Computed values

crystal; space group; case; experiment; functional; remark; result
Ru2B3; P63/mmc; (10-10) surface, 10.0 Å film; -; DFT-PBE; -; density of states within about 0.2 eV of the Fermi level 0.334 states/eV per atom
MoW₂NbS₈; P3m1, #156; neutral Vac(S) (site 7 of 8), 36-atom cell; -; DFT-r2SCAN; -; density of states within about 0.4 eV of the Fermi level 0.231 states/eV per atom
Sn₂GeSi; R3m, #160; In(Ge), 25% In; -; DFT (LDA); -; "lattice constant a 4.224 Å; lattice constant c 21.34 Å; mean distance from the doped site to its 4 nearest neighbours 2.608 Å; change in volume per atom 1.602 %"
AlGaPSb; R3m, #160; -; -; DFT-PBE; -; "lattice constant a 4.133 Å; lattice constant c 20.39 Å; density 4.121 g/cm³; mean distance to the nearest neighbour 2.467 Å; shortest distance between two atoms 2.393 Å"
EuGeN₂; P3m1, #156; -; -; DFT-PBEsol; doubtful; "density of states within about 0.2 eV of the Fermi level 0.840 states/eV per atom; spin polarisation near the Fermi level 87.89 %"
PtK₂Si₂; P3̄m1, #164; (112̄0) facet, 11.5 Å film; -; DFT-r2SCAN; -; "mean distance to the nearest neighbour 2.625 Å; distance between the film's outermost nuclei 8.328 Å; shortest distance between two atoms 2.124 Å"
Ga₂PSb; P3m1, #156; (112̄0) facet, 8.1 Å film; -; DFT-PBEsol; -; "mean distance to the nearest neighbour 2.404 Å; distance between the film's outermost nuclei 7.180 Å; shortest distance between two atoms 2.306 Å"
Pt₄TiZr₃Si₄; Pm, #6; Ni(Pt) (site 4 of 4), 1 in 8; -; DFT-r2SCAN; -; substitution energy 0.79 eV
Ni₄Fe; C2/m, #12; (100) facet, 7.2 Å film; Ni4Fe (Fm-3m): work function = 5 eV; DFT-PBE; -; work function 4.76 eV
Mo₂W₃; Fmmm, #69; (010) facet, 4.5 Å film; -; DFT-r2SCAN; -; density of states within about 0.2 eV of the Fermi level 0.917 states/eV per atom
Sc2GaN3; Immm; (010) surface, 6.7 Å film; -; DFT-r2SCAN; -; ionization energy 4.16 eV
NbBiSn₂O₆; R3, #146; -; -; r²SCAN+rVV10; -; volume 17.5 Å³/atom
NaSbTe₂; C2/m, #12; -; NaSbTe2 (alloy, Fm-3m): band gap = 0.47 eV; PBE0@PBE; -; theoretical band gap 1.77 eV
In4GaSb2As3; Cm; -; -; DFT (LDA); -; energy of mixing from In4GaAs5 and In4GaSb5 in the Imm2 structure 20.08 meV/atom
VNa₃O₄; I4̄2m, #121; (100) facet, 5.0 Å film; -; DFT-PBEsol; -; surface energy 0.69 J/m2
Zr₃Si₃N₈; R3, #146; neutral Vac(Zr), 28-atom cell; -; RPBE; -; "net spin moment of the cell 2.001 μB; largest spin moment on one atom 0.214 μB"